First-principles data

| Formula | Space group | Case | experimental value | Functional | Remark | Result |
|---|---|---|---|---|---|---|
| GeHf₂N₄ | P2₁/m, #11 | - | - | GGA-PBEsol | - | density 7.919 g/cm³; mean distance to the nearest neighbour 1.943 Å; lattice constant a 7.933 Å; lattice constant b 3.351 Å; lattice constant c 8.612 Å; β of the conventional cell 117.2 ° |
| TiSiC₂ | R3m, #160 | +1% biaxial strain in the (0001) plane | - | r²SCAN | - | volume 11.9 Å³ per atom |
| AgAsSe₂ | R3̄m, #166 | at 2 GPa | - | r2SCAN+D3(BJ) | - | density of states within about 0.2 eV of the Fermi level 0.074 states/eV per atom |
| BAs | - | sheet | - | PBE+D3(BJ) | - | lowest optical phonon at the zone centre (negative if imaginary) 178.2 cm⁻¹ |
| NaInB₂C₂ | P3̄m1, #164 | - | - | GGA-PBEsol | - | density of states within about 0.2 eV of the Fermi level 0.245 states/eV per atom |
| SrNiOTe | Cmcm, #63 | at 4 GPa | - | GGA-PBEsol | - | calculated band gap 0.00 eV |
| L10 CoPt | - | spins alternating (100) planes | - | GGA-PBE | doubtful: it includes the strain energy of another functional's geometry | energy relative to the ferromagnetic start 109.2 meV per Co atom |
| In₅P₂As₃ | Imm2, #44 | - | In5P2As3 (alloy, F-43m): band gap = 0.79 eV (film, 77 K, photoluminescence) | PBEsol0 | - | calculated band gap 0.93 eV |
| WAlN₂ | P3m1, #156 | +1.5% biaxial strain in the (0001) plane | - | SevenNet-0 (machine-learned potential) | - | volume 11.9 Å³ per atom |
| SnPt₄Se₁₀ | - | two-dimensional (2D) nanosheet, +2% biaxial strain in its plane | - | GGA-PBEsol | - | ionization potential 5.54 eV |
| galena (PbS) | Fm3̄m, #225 | at 3 GPa | PbS (Fm-3m) at ambient pressure: volume = 26.15 Å³/atom (diffraction) | MACE-MPA-0 (machine-learned potential) | - | volume 25.8 Å³ per atom |
| Ta₂NbAl₉ | Fmmm, #69 | - | - | GGA-PBE | - | density of states within about 0.4 eV of the Fermi level 0.181 states/eV per atom |
| Hf₅NbC₆ | C2/m, #12 | +2.4% biaxial strain in the (001) plane | - | PET-OMAD-S (machine-learned potential) | - | volume 12.4 Å³ per atom |
| L10 FePd | - | - | - | GGA-PBE | - | Drude plasma energy (along c) 6.283 eV; resistivity times mean free path, ρλ (mean over directions) 8.085 10⁻¹⁶ Ω m²; resistivity times mean free path, ρλ (in the basal plane) 7.615 10⁻¹⁶ Ω m²; resistivity times mean free path, ρλ (along c) 9.223 10⁻¹⁶ Ω m² |
| orthorhombic BaI2 | Pnma | +4.5% biaxial strain in the (001) plane, other dimensions held | - | MACE-MPA-0 (machine-learned potential) | - | lowest optical phonon at the zone centre (negative if imaginary) 15.89 cm⁻¹ |
| hcp Ru | - | - | volume = 13.57 Å³/atom (diffraction) | LDA | - | volume 13.2 Å³ per atom |
| ScGaO₃ | C2/m, #12 | on the lattice of InGaO3 | - | GGA-PBEsol | doubtful | hole mass (harmonic mean over directions) 1.428 m_e |
| ZrSiC₂ | P6₃mc, #186 | - | - | LDA | - | hole mass (harmonic mean over directions) 0.182 m_e |
| TiPdSi₄ | F222, #22 | at 20 GPa | - | rev-vdW-DF2 | - | density of states within about 0.2 eV of the Fermi level 0.528 states/eV per atom |
| Pt₃Cu | Pmmm, #47 | - | - | GGA-PBE | - | density of states within about 0.2 eV of the Fermi level 1.389 states/eV per atom |
| CoNiB2 | Amm2 | -1.5% biaxial strain in the (001) plane | - | GGA-PBEsol | - | longest distance from B to its first shell of neighbours 2.130 Å |
| CdZnSSe | P3m1 | - | - | GGA-PBEsol | - | elastic constant C33 111.2 GPa; elastic constant C44 18.09 GPa; Poisson's ratio (Hill average) 0.345; longitudinal speed of sound in a polycrystal 4.250 km/s; transverse speed of sound in a polycrystal 2.066 km/s; elastic Debye temperature 241.0 K |
| Ge₃Si | P4̄m2, #115 | - | - | GGA-PBEsol | - | volume 22.2 Å³ per atom |
| ZrSSe | P-6m2 | on the lattice of WSSe | - | PBE+D3(BJ) | - | density of states within about 0.2 eV of the Fermi level 0.569 states/eV per atom |
| HfVO₄ | Pc, #7 | -3% biaxial strain in the (001) plane, other dimensions held | - | PET-OMat-S (machine-learned potential) | - | energy relative to the unstrained cell 30.91 meV/atom; mean in-plane stress, positive in tension -16.03 GPa |
| Pb₂TiSnO₆ | Fm3̄m, #225 | - | - | GGA-PBEsol | - | mean electron mass 0.28 electron masses |
| Hf₂Ti₅N₇ | C2/m, #12 | C2/m order with 52% unlike pairs | - | PET-OMat-S (machine-learned potential) | - | bulk modulus 255 GPa |
| Al₄NPAs₂ | Pmm2, #25 | - | - | PBE+D3(BJ) | - | density of states within about 0.2 eV of the Fermi level 0.199 states/eV per atom |
| D03 Cu₃Al | - | - | - | LDA | - | density of states within about 0.2 eV of the Fermi level 0.258 states/eV per atom; mean Fermi velocity 11.97 10⁵ m/s |
| ZrMo₂S₆ | - | two-dimensional (2D) nanosheet | - | GGA-PBEsol | - | work function 5.87 eV |
| YTaO₄ | Pmma, #51 | - | - | GGA-PBEsol | - | energy relative to the Pmn21 order 162.1 meV/atom |
| Pd₅NiTe₆ | P3̄m1, #164 | - | - | PET-OMat-S (machine-learned potential) | without LO-TO splitting | top optical phonon 192 cm⁻¹ |